HSE06+D3(BJ) predicts that ordered Ga0.625Al0.375Te0.125Se0.875 (space group P3m1) (biaxially strained by -1.5% in the (0001) plane) (remark: without LO-TO splitting) has a top zone-centre optical mode of 479 1/cm. DFT (r2SCAN) gives Cs3H2F (space group Immm) (remark: without LO-TO splitting) a top zone-centre optical mode of 612 1/cm. DFT (LDA) gives NiSe (space group R-3m) (constrained to the NiTe lattice) (remark: without LO-TO splitting) a top zone-centre optical mode of 270 1/cm. hybrid DFT (HSE06) gives Fr2CsBiH2F4 (space group I4/mmm) (remark: without LO-TO splitting) a top zone-centre optical mode of 1238 1/cm. hybrid DFT (HSE06) gives Ti2ZnAl3 (space group P6_3/mmc) (remark: without LO-TO splitting) a top zone-centre optical mode of 536 1/cm. hybrid DFT (HSE06) predicts that TiSnO4 (space group I4_1/amd) (constrained to the HfSnO4 lattice) (remark: doubtful: two programs disagree under PBEsol; without LO-TO splitting) has a top zone-centre optical mode of 841 1/cm. PET-OMat-S (machine-learned potential) predicts that NaCaLuH6 (space group P-6) (remark: without LO-TO splitting) has a top zone-centre optical mode of 1218 1/cm. PET-MAD-S 1.6+D3(BJ) (machine-learned potential) predicts that Rb2Pt (space group Fm-3m) (remark: without LO-TO splitting) has a top zone-centre optical mode of 80 1/cm. hybrid DFT (HSE06) gives CoPtCu (space group Imm2) (remark: without LO-TO splitting) a top zone-centre optical mode of 225 1/cm. DFT (PBEsol) gives CdInPS (space group R3m) (remark: without LO-TO splitting) a top zone-centre optical mode of 315 1/cm. DFT (PBEsol) gives Ga3Al2N2As3 (space group I-4m2) (remark: without LO-TO splitting) a top zone-centre optical mode of 482 1/cm. r2SCAN+D3(BJ) predicts that Mg2AuGaSe4 (space group I-42m) (remark: without LO-TO splitting) has a top zone-centre optical mode of 292 1/cm. DFT (r2SCAN) gives InGeTe2 (space group R-3m) (under uniaxial strain of +0.5% in the [1-100] direction) (remark: without LO-TO splitting) a top zone-centre optical mode of 145 1/cm. In experiments on K2SiH6 (Fm-3m), the highest zone-centre phonon is 1739 cm⁻¹ (powder, Raman). DFT (PBEsol) gives K2SiH6 (space group Fm-3m) (remark: without LO-TO splitting) a top zone-centre optical mode of 1748 1/cm. SevenNet-0+D3(BJ) (machine-learned potential) predicts that ZnGa2ZrN4 (space group I-4) (remark: without LO-TO splitting) has a top zone-centre optical mode of 665 1/cm. PET-OMat-S+D3(BJ) (machine-learned potential) gives In4NSbPAs (space group Cm) (+1.5% axial strain along [010] at fixed cross-section) (remark: without LO-TO splitting) a top zone-centre optical mode of 473 1/cm.